Simulation summary

rMS-RPBEl gives tetragonal Pd₅SiP (P4/mmm, tetragonal) (remark: doubtful: it includes the strain energy of another functional's geometry) a formation energy of -0.50 eV/atom.
GGA-PBEsol predicts that NaAgF2 (P21/m) (-1% uniaxial strain along [100]) has an E_strained − E_unstrained of 0.219 meV/atom and a uniaxial normal stress (compression negative) of -0.544 GPa.
HISS predicts that trigonal AgIn₂SnBi (P3m1, trigonal) has an average DOS within approximately ±0.2 eV of the Fermi level of 0.386 states/eV per atom.
HSE predicts that tetragonal GaAs (P4₂/mnm, tetragonal) (+2.4% isotropic strain within the (001) plane) has a V/N of 25.1 Å³/atom. Experiment gives unstrained GaAs (F-43m) a volume of 22.59 Å³/atom (diffraction).
HISS predicts that tetragonal ZrPt₈ (I4/mmm, tetragonal) has a computed band-gap energy of 0.00 eV.
r²SCAN-L predicts that Sc2AsN (P4/mmm) has a computed band-gap energy of 0.00 eV.
r²SCAN+rVV10 gives tetragonal FrCs₄HBr₄ (I4/m, tetragonal) (-1.5% axial strain in the [100] direction) an E_strained − E_unstrained of 0.541 meV/atom and a uniaxial normal stress (compression negative) of -0.225 GPa.
HSE12 gives GaAl5P6 (C222) a computed direct band gap of 2.528 eV.
r²SCAN gives monoclinic Rb₂TeSOF₄ (Cm, monoclinic) a mass density of 3.863 g/cm3, an average nearest-neighbour interatomic distance of 2.169 Å, a lattice parameter a of 11.38 Å, a b of 6.204 Å, a c of 5.151 Å and a lattice angle β of the conventional cell of 93.06 deg.
r²SCAN gives rhombohedral ZnHfO₃ (R3c, rhombohedral) a formation energy of -2.86 eV/atom.
GGA-PBEsol gives orthorhombic SiSO (I2₁2₁2₁, orthorhombic) an ε(0) of 6.2.
PET-OMat-S (machine-learned potential) gives monoclinic ordered Y₂Al₀.₅Ga₀.₅N₃ (C2/m, monoclinic) a Debye temperature from elastic wave velocities of 449.2 K.
GGA-PBEsol predicts that monoclinic BaZn₂Pb₃S₆ (C2/m, monoclinic) (remark: doubtful) has a one-third of the trace of the high-frequency dielectric tensor of 11.73 and a directionally averaged long-wavelength refractive index of 3.425.
HLE17 predicts that Mg2Hg4Se5S (Cm) has a computed band-gap energy of 1.04 eV.
HSEsol gives cubic HfIr₂In (Fm3̄m, cubic) an average DOS within approximately ±0.2 eV of the Fermi level of 0.667 states/eV per atom.
r²SCAN predicts that In2SiO (R-3m) (remark: doubtful) has an average DOS within approximately ±0.2 eV of the Fermi level of 0.287 states/eV per atom.
r²SCAN gives epsilon-Cu3Sn (Pmmn) (+1.6% biaxial strain in the (001) plane, other dimensions held) a computed band-gap energy of 0.00 eV. Experimentally, unstrained Cu3Sn (Cmcm) has a band gap of 0 eV (metallic, no gap).
HSE predicts that cubic Fe₇Ni (Im3̄m, cubic) has a net spin moment of 2.60 μ_B/atom.
HSE gives ScPt2Pd (P4/mmm) an average DOS within approximately ±0.4 eV of the Fermi level of 0.556 states/eV per atom.
HSE predicts that rhombohedral CaAl₂B₂O₇ (R32, rhombohedral) (at a pressure of 4 GPa) has a computed direct band gap of 6.651 eV.
GGA-PBEsol gives MgSr2Zn (Fm-3m) a bulk modulus B of 24 GPa.
SevenNet-l3i5 (machine-learned potential) predicts that rhombohedral Ag₃Si₂ (R3̄m, rhombohedral) has a VRH shear modulus G of 11.80 GPa, a Young's modulus (Voigt–Reuss–Hill average) of 33.82 GPa, a c11 of 95.74 GPa, a c12 of 72.35 GPa, a c13 of 73.09 GPa and a c33 of 147.0 GPa.
r²SCAN gives hexagonal ZnS (+2% isotropic strain within the (101̄0) plane) a c of 6.369 Å, a mass density of 4.037 g/cm3, an average nearest-neighbour interatomic distance of 2.342 Å, a shortest Zn–X distance (X in the first shell) of 2.342 Å, a longest Zn–neighbour distance in the first coordination sphere of 2.367 Å and an ε⊥ (normal to the (101̄0) plane) of -1.565 %. As measured, unstrained ZnS (wurtzite 2H, P63mc) has a density of 4.09 g/cm³ (X-ray density). As measured, unstrained ZnS (wurtzite, P63mc) has a = 3.819, c = 6.246 Å.
GGA-PBEsol predicts that orthorhombic ordered Cd₀.₅Hg₀.₂₅Zn₀.₂₅Se₀.₂₅S₀.₇₅ (Pmm2, orthorhombic) has a bulk modulus B of 62 GPa.
GGA-PBEsol gives orthorhombic ordered Sn₁.₅Ge₀.₅C (Imm2, orthorhombic) a computed band-gap energy of 0.00 eV.
SevenNet-l3i5 (machine-learned potential) predicts that orthorhombic ordered Cd₀.₅Hg₀.₂₅Zn₀.₂₅Te₀.₇₅S₀.₂₅ (Pmm2, orthorhombic) has a Debye temperature from elastic wave velocities of 161.7 K.
r²SCAN gives tetragonal CuAuSn (I4/mmm, tetragonal) (+0.5% isotropic strain within the (001) plane) an ε⊥ (normal to the (001) plane) of -0.571 %.
SCAN gives tetragonal ScTaAg (P4/nmm, tetragonal) a formation energy of -0.14 eV/atom.
SOGGA gives trigonal BSeF (P3m1, trigonal) a one-third of the trace of the high-frequency dielectric tensor of 4.812, a directionally averaged long-wavelength refractive index of 2.194 and a birefringence (ne − no) of -0.773.
r²SCAN predicts that tetragonal YAuInAl₄ (P4/mmm, tetragonal) has a mass density of 6.076 g/cm3, an average nearest-neighbour interatomic distance of 2.756 Å, a lattice parameter a of 4.441 Å, a c of 7.046 Å and a ⟨d⟩ from the Au site to its 8 NNs of 2.635 Å.
r²SCAN predicts that Pt3Cu (P63/mmc) has an electrical resistivity at 300 K of 13.6 μΩ cm.
GGA-PBEsol gives cubic spinel Ge₂SiN₄ (+3% isotropic strain within the (111) plane) (remark: without LO-TO splitting) a highest-frequency Γ mode without LO–TO splitting of 798 cm⁻¹.